Calculated properties

Compound; Space group; Case; Theory; Remark; Result; experiment
CaAl2HfO6; Imm2; -; PBEsol; -; heat of formation -3.21 eV/atom; -
PdRuCo4Pt2 intermetallic; P2/m; -; WC; -; "mean density of states in a window of roughly ±0.2 eV centred on E_F 1.295 states/eV per atom; DOS spin polarization near E_F -31.79 %; largest local magnetic moment (spin contribution) 1.878 Bohr magnetons"; -
InGaZnO4 (IGZO); R3m; -0.5% [11-20] uniaxial strain; PBE+D3(BJ); -; "m_h* (harmonic average over directions) 0.975 m0; E_strain 0.136 meV/atom; uniaxial stress σ (positive in tension) -0.736 GPa"; -
Hf3Zr3Si2O16; C2; -; PBE; -; ⟨d⟩ from the Si site to its 4 NNs 1.685 angstrom; -
Cd5HgSe6; P-3m1; on the lattice of Cd5HgS6; LDA; doubtful; mean density of states in a window of roughly ±0.4 eV centred on E_F 0.226 states/eV per atom; -
β-NaFeO2-type magnesium silicon nitride; -; (010) plane strained biaxially by +1%; PBEsol; without LO-TO splitting; ω_max(Γ) 934 cm^-1; unstrained MgSiN2 (wurtzite-derived orthorhombic, Pna21): highest zone-centre phonon 1026 cm⁻¹ (powder, Raman)
Mn (manganese metal); Fm-3m; pressure: 6 GPa; PET-OMAD-S (machine-learned potential); -; volume per atom 10.1 A^3/atom; Mn (I-43m) at ambient pressure: volume 12.21 Å³/atom (298 K, diffraction)
BiNa2SbTe4; C2/m; -; PBEsol; -; effective mass of electrons 0.13 m0; -
CoOPtSe; R3m; -; PW91; doubtful; mean density of states in a window of roughly ±0.2 eV centred on E_F 0.490 states/eV per atom; -
gallium yttrium antimonide Ga3Y2Sb5; Imm2; -; PET-MAD-S 1.6 (machine-learned potential); "doubtful: it relaxed to a cell whose proportions differ from the given one's by over 8%; without LO-TO splitting"; ω_max(Γ) 236 cm^-1; -
yttrium scandium nitride Y3Sc4N7; R-3m; 29% unlike-species pairs, R-3m ordering; TPSS; doubtful: it includes the strain energy of another functional's geometry; relative energy E_rel (reference: R3m ordering) -0.143 meV/atom; -
PbSeSnTe; P4/mmm; -; PBEsol; -; "lattice constant a 4.396 angstrom; unit-cell edge length c 6.190 angstrom; volumetric mass density 7.393 g/cm3; average nearest-neighbour interatomic distance 3.095 angstrom"; -
AlB4N4Sb; Cm; -; rev-vdW-DF2; -; mean density of states in a window of roughly ±0.2 eV centred on E_F 0.140 states/eV per atom; -
TlGaTe2 (thallium gallium telluride); P4/mmm; -; PBEsol; -; "lattice constant a 6.092 angstrom; unit-cell edge length c 3.098 angstrom; volumetric mass density 7.645 g/cm3; average nearest-neighbour interatomic distance 3.098 angstrom"; -
rock-salt titanium mononitride; Fm-3m; -; PBE; -; "mean density of states in a window of roughly ±0.2 eV centred on E_F 0.426 states/eV per atom; average Fermi velocity 6.994 10⁵ m/s"; -
scandium indium aluminum nitride Sc2InAl3N6; Cm; (001) plane strained biaxially by -1.5%; PBEsol; -; effective mass of electrons 0.55 m0; -
MgTaNbO6; P-421m; -3.6% biaxial strain in the (001) plane; PET-OMat-S (machine-learned potential); -; "E_strain 30.25 meV/atom; avg. in-plane stress (+ = tension) -11.77 GPa"; -
CuAu-I Ga0.5Al0.5As; -; -1% [001] uniaxial strain; PET-OMat-S (machine-learned potential); -; "E_strain 0.569 meV/atom; uniaxial stress σ (positive in tension) -0.731 GPa"; -
m-zirconium dioxide; -; (001) plane strained biaxially by -1%; PBEsol; -; volume per atom 11.5 A^3/atom; unstrained ZrO2 (P21/c): volume 11.74 Å³/atom (diffraction)
ruthenium mercury carbide Ru3HgC; Pm-3m; -2% [110] uniaxial strain; PBE; doubtful; "DOS spin polarization near E_F -23.48 %; largest local magnetic moment (spin contribution) 0.173 Bohr magnetons"; -
InGaAlP3; Cm; -0.75% biaxial strain in the (100) plane; PBE; doubtful; effective mass of electrons 0.37 m0; -
TiV2NbO8; Cmmm; -1.5% biaxial strain in the (001) plane; PBE; -; "mean density of states in a window of roughly ±0.4 eV centred on E_F 0.433 states/eV per atom; DOS spin polarization near E_F 93.52 %; largest local magnetic moment (spin contribution) 1.497 Bohr magnetons"; -
zinc tin oxide ZnSnO2; P4mm; -; PBE+D3; doubtful: the cell is unstable against strain in DFT; bulk modulus B_0 45 GPa; -
CrTiCN; Cm; +2% biaxial strain in the (001) plane; PBEsol; -; theoretical band-gap energy 0.00 eV; -
ordered GaP0.25As0.75; Pc; (010) plane strained biaxially by +3%; r2SCAN; -; m_h* (harmonic average over directions) 0.121 m0; -
CdHgZn2S4; P3m1; +1% biaxial strain in the (0001) plane; PBEsol+D3(BJ); -; effective mass of electrons 0.12 m0; -
B1 lead(II) selenide; -; -; GW (G0W0@PBE); -; theoretical band-gap energy 0.58 eV; band gap 0.26 eV (halite, 298 K)
alpha-lithium aluminum oxide; -; -; PBEsol+D3(BJ); -; m_h* (harmonic average over directions) 1.685 m0; -
Ag4AsSbSr; R3m; -2.4% strain along [0001], no Poisson relaxation; PBEsol; -; "average nearest-neighbour interatomic distance 2.771 angstrom; shortest As nearest-neighbour distance 2.643 angstrom; distance from As to its farthest first-shell neighbor 2.707 angstrom"; -
delta′-niobium mononitride; -; -; PET-OMAD-S (machine-learned potential); -; min. optical phonon freq. at Γ (imag. as negative) 183.4 cm^-1; -
cadmium manganese sulfide CdMn4S5; R-3m; -; PBEsol; -; "lattice constant a 3.551 angstrom; unit-cell edge length c 44.28 angstrom; volumetric mass density 5.075 g/cm3; average nearest-neighbour interatomic distance 2.501 angstrom; shortest Mn nearest-neighbour distance 2.463 angstrom; distance from Mn to its farthest first-shell neighbor 2.496 angstrom"; -
ordered Sc0.5In0.5N; C2/m; (001)-plane biaxial strain: -2.25%, cell clamped out of plane; r2SCAN; -; effective mass of electrons 0.47 m0; -